Simulation summary

vdW-DF3-opt1 gives Cu4Cd3SnBi4 intermetallic in P-43m a volume of 23 Å³ per atom.
PET-OMAD-S (machine-learned potential) predicts that CN in F-43m has a volume of 5 Å³ per atom.
DFT-PBEsol predicts that SrAuAl intermetallic in Pnma has a volume of 23 Å³ per atom.
DFT-HSE06 predicts that Cu2CdSiS4 in Pmn21 (+0.75% biaxial strain in the (010) plane) has a volume of 20 Å³ per atom. In experiments on unstrained Cu2CdSiS4 (Pmn21), the volume is 19.24 Å³/atom (diffraction).
PET-OMat-S (machine-learned potential) predicts that C4HfSiTa2 in P3m1 has a volume of 14 Å³ per atom.
DFT-HSE06 predicts that CsAuSe2 (cesium gold selenide) in P4/mbm has a volume of 33 Å³ per atom.
HISS predicts that PdFe5B2 (palladium iron boride) in Immm (remark: doubtful: it relaxed to a cell whose proportions differ from the given one's by over 8%) has a volume of 12 Å³ per atom.
DFT-r2SCAN predicts that ordered SnS0.25Te0.75 in R3m has a volume of 32 Å³ per atom.